First-principles data

formula; symmetry; system; functional; remark; result; measured
titanium(IV) oxide; P3221; on the lattice of GeO2; DFT (PBEsol); without LO-TO splitting; highest-frequency Γ mode without LO–TO splitting 890 1/cm; unstrained TiO2 (rutile, P42/mnm): highest zone-centre phonon = 826 cm⁻¹ (Raman)
Ba4OBr6; P63mc; -; DFT (PBE); -; calculated direct band gap 4.221 eV; -
intermetallic Au3Ag2Sn; C2/m; -1.5% biaxial strain in the (001) plane; DFT (PBEsol); -; "D(E) averaged from about 0.2 eV below to about 0.2 eV above E_F 0.222 states/eV per atom; strain energy E_s 6.386 meV atom⁻¹; average in-plane stress (σ_xx + σ_yy)/2 (tensile > 0) -3.945 GPa"; -
ordered In0.75Al0.25N; P3m1; -; SevenNet-l3i5+D3(BJ) (machine-learned potential); -; bulk modulus K 143 GPa; -
zinc-blende CdTe; F-43m; +0.5% uniaxial strain along [111]; DFT (PBE); without LO-TO splitting; highest-frequency Γ mode without LO–TO splitting 130 1/cm; unstrained CdTe (F-43m): highest zone-centre phonon = 141 cm⁻¹ (Raman scattering)
intermetallic MnPtPdNi; Pmmm; +3.6% shear strain between [001] and [100]; DFT-LDA; -; magnetization M 1.05 μB per atom; -
CaBe2Ge2-type SrPt2As2; -; -; DFT (PBE); -; D(E) averaged from about 0.2 eV below to about 0.2 eV above E_F 0.629 states/eV per atom; -
SMoO6; P21/m; -; DFT (PBEsol); -; "theoretical density 3.619 g/cm^3; mean nearest-neighbour (NN) spacing 1.637 angstrom; lattice parameter a 4.311 angstrom; b lattice parameter 4.876 angstrom; lattice constant c 9.781 angstrom; ∠(a, c) of the conventional cell 91.47 degrees"; -